Benchmark for infinite-layer SrFeO2

Volume: calculated: PBE 13.5 Å³/atom; MACE-MPA-0 (machine-learned potential) 14.47 Å³/atom; r²SCAN+U+rVV10 13.7 Å³/atom; SevenNet-l3i5 (machine-learned potential) 14.43 Å³/atom; r²SCAN+rVV10 13.56 Å³/atom; r²SCAN+U 13.87 Å³/atom; r²SCAN 13.73 Å³/atom; HSE06 13.82 Å³/atom | lab: 13.84 Å³/atom (diffraction)
Lattice constant c: calculated: PBE 3.539 Å | lab: 3.475 Å (diffraction); 3.475 Å (295 K, synchrotron powder X-ray diffraction)
Lattice constant a: calculated: PBE 3.911 Å | lab: 3.991 Å (diffraction); 3.991 Å (295 K, synchrotron powder X-ray diffraction)
Néel temperature: calculated: r²SCAN+U fit to orders, Monte Carlo 347 K; r²SCAN 430 K; r²SCAN linear response, Monte Carlo 431 K | lab: 473 K (by neutron diffraction and Mössbauer spectroscopy, on a powder)